Calculated properties

At the HSE06 level, Na14LiCuSi16O16N16 (P1, no. 1) shows a calculated energy gap of 5.08 eV. According to r2SCAN, a (101) slab of TiP2 (Pnma, no. 62) has a surface energy per unit area of 1.17 J m⁻². At the r2SCAN level, the (112) surface of PdSn2 (I4/mcm) shows a surface energy per unit area of 0.53 J m⁻². At the G0W0@r2SCAN (with r2SCAN's spin-orbit coupling added) level, As2Te2Se (R-3m, no. 166) shows a calculated smallest direct gap from G0W0 with spin-orbit coupling of 0.61 eV and a calculated energy difference between the lowest direct and fundamental quasiparticle gaps (G₀W₀ including spin–orbit coupling) of 0.08 eV. At the the study of a defect (r2SCAN, against HSE06's band edges) level, Be on Al's site in T2-MgAl2C2 (P-3m1) shows a ΔHf of the defect at EF = E_VBM + Eg/2 in its most favorable growth limit of 0.48 eV. At the r2SCAN+rVV10 level, Na4TiTeSe3 (P21, no. 4) shows a mass density of 3.60 g cm⁻³, a signed distance to the hull of all other phases (positive above) of 19 meV atom⁻¹ and an energy of cohesion of 3.48 eV/atom. According to r2SCAN+U, Zn2CoTa2O8 (C2/c, no. 15) (remark: the magnetic order is undecided) has a magnetization M of 0.23 μB/atom. According to r2SCAN, Tl4ZrO4 (P-1) has a V/N of 22.0 Å³ per atom. According to r2SCAN, Zr4Pb2C3 (R-3m, no. 166) has a V/N of 17.6 Å³ per atom. At the r2SCAN level, the (100) surface of Ti7Al13 (Pmmm) shows a surface energy per unit area of 1.92 J m⁻². According to r2SCAN, Co6B2As (Immm) has a rigidity modulus of 99 GPa and a Young's modulus (Y) of 259 GPa. According to r2SCAN+D4, Li2Te7 (P-3m1, no. 164) has a V/N of 29.4 Å³ per atom. According to r2SCAN, Zr2TiN3 (I4/mmm) has a bulk modulus B0 of 262 GPa. At the r2SCAN level, Nd2Ni2In (P4/mbm, no. 127) shows a mass density of 8.04 g cm⁻³, a signed distance to the hull of all other phases (positive above) of 25 meV atom⁻¹ and a total DOS at the Fermi energy of 0.64 per eV per atom. At the r2SCAN+D4 level, the (100) surface of SiSe2 (P21/c) shows a surface energy per unit area of 0.10 J m⁻². According to r2SCAN, CaY2ScAl3HfO12 (Ibca, no. 73) has a rigidity modulus of 88 GPa and a Young's modulus (Y) of 223 GPa. According to r2SCAN, KV5O8 (C2/m) (remark: the magnetic order is undecided) has a max. atomic moment of 1.82 μ_B, a volume magnetization μ0M of 0.33 T, a Fermi-level spin polarization magnitude of 60 % and an E(lowest non-FM order) − E(FM) of -74 meV per magnetic atom. According to r2SCAN, Ti6Fe7Al16 (Fm-3m, no. 225) has a V/N of 14.4 Å³ per atom. At the r2SCAN+rVV10 level, a (116) slab of LiAl2AsS2 (I-4m2, no. 119) shows a surface energy per unit area of 0.78 J m⁻². At the PBEsol level, Pr5Pt2Bi (I4/mcm, no. 140) shows a V/N of 28.2 Å³ per atom. According to r2SCAN+rVV10, PbO (Pnma) has a V/N of 18.8 Å³ per atom. When PbO (P4/nmm) is measured, the volume is 19.64 Å³/atom (diffraction). According to r2SCAN+rVV10, CuMnP2S6 (C2) has a formation energy from the elements of -0.46 eV/atom. According to r2SCAN+rVV10, ZnBe3Se4 (I-42m, no. 121) has a mh* along the lightest direction of 0.56 m0, a hole effective mass in the heaviest direction of 0.63 m0, an abs(Ev↑ − Ev↓) of 0.00 eV and a separation ΔE between the top valence band and the next lower band at the hole band edge of 0.00 eV. According to r2SCAN, Mg5Ti2Nb2C3O6 (P-3m1, no. 164) has a bulk modulus B0 of 203 GPa. According to r2SCAN, Cu4Zn2InO8 (I4/mmm, no. 139) has a V/N of 13.1 Å³ per atom. According to r2SCAN, Sr3AlO4F (I4/mcm, no. 140) has a formation energy from the elements of -3.36 eV/atom. At the r2SCAN+U level, TlCa5Co2(SeO3)8 (C2) shows a mass density of 3.92 g cm⁻³ and a signed distance to the hull of all other phases (positive above) of 11 meV atom⁻¹. At the r2SCAN level, Sm6Ge2RuS14 (P21, no. 4) shows a rigidity modulus of 36 GPa and a Young's modulus (Y) of 91 GPa. At the r2SCAN level, TmLu3Al8 (Pmmm) shows a V/N of 19.6 Å³ per atom. At the BEEF-vdW level, Nb3Ru (Fm-3m, no. 225) shows a calculated energy gap of 0.00 eV. At the r2SCAN level, Co2AlSi2 (P-3m1) shows a formation energy from the elements of -0.45 eV/atom. According to r2SCAN+U, Bi2CoO6 (P42/mnm, no. 136) has a calculated energy gap of 0.00 eV.